Calculated properties

Sr2GeO4 (strontium orthogermanate) (P21/m) / HSE06 / calculated minimum direct energy gap 5.378 eV
Ir1 Rb1 S2 (R3m) / HSE06 / calculated minimum direct energy gap 2.440 eV
Pb1 Se3 Te1 Zn3 (P3m1) / r2SCAN+rVV10 / calculated minimum direct energy gap 1.531 eV
MgZnO2 (Cmmm), +0.75% biaxial strain in the (001) plane / HSE06 / calculated minimum direct energy gap 3.795 eV; vs lab value: MgZnO2 (alloy, P63mc): band gap = 4.5 eV (film)
C (Fd-3m) / HSE06 / calculated minimum direct energy gap 7.039 eV; vs lab value: smallest direct gap = 7.0 eV (diamond, approximate, optical spectrum threshold)
Br1 Cd2 Cl1 F4 Rb2 (I4mm) / PBE0 / calculated minimum direct energy gap 5.376 eV
Al3 Ga4 N1 P6 (R3m) / r2SCAN0 / calculated minimum direct energy gap 2.121 eV
Ca1 O6 Sn1 Y2 (R3), (10-10) in-plane biaxial strain of +4.5%, no out-of-plane cell relaxation / GW (G0W0@PBE) / calculated minimum direct energy gap 4.737 eV
Na4RaP2 (R-3m), -2% uniaxial strain along [1-100] / N12-SX / calculated minimum direct energy gap 1.401 eV / strain energy 2.089 meV per atom / uniaxial stress (tension positive) -1.301 GPa
Mg3AlGaS6 (R3m) / OFR2 / calculated minimum direct energy gap 0.732 eV
KTaO3 (Pm-3m) / PBEsol / calculated minimum direct energy gap 2.706 eV; vs lab value: smallest direct gap = 4.15 eV (295 K, spectroscopic ellipsometry)
rutile SnO2 (P42/mnm), +1.6% uniaxial strain along [110] / HSE06 / calculated minimum direct energy gap 2.833 eV / strain energy 3.372 meV per atom / uniaxial stress (tension positive) 5.541 GPa; vs lab value: unstrained SnO2 (P42/mnm): band gap = 3.6 eV (bulk)
Ge1 Li1 O5 Ta1 (C2/c) / r2SCAN+D3(BJ)-ATM / calculated minimum direct energy gap 4.108 eV
Au1 B1 S2 (P21) / HSE06 / calculated minimum direct energy gap 1.592 eV
4H-germanium / HSE12s / calculated minimum direct energy gap 0.604 eV
Ag1 Ca2 I1 O6 (R3), uniaxial strain ε = +1.5% along [1-100] / evGW0@r2SCAN / calculated minimum direct energy gap 3.882 eV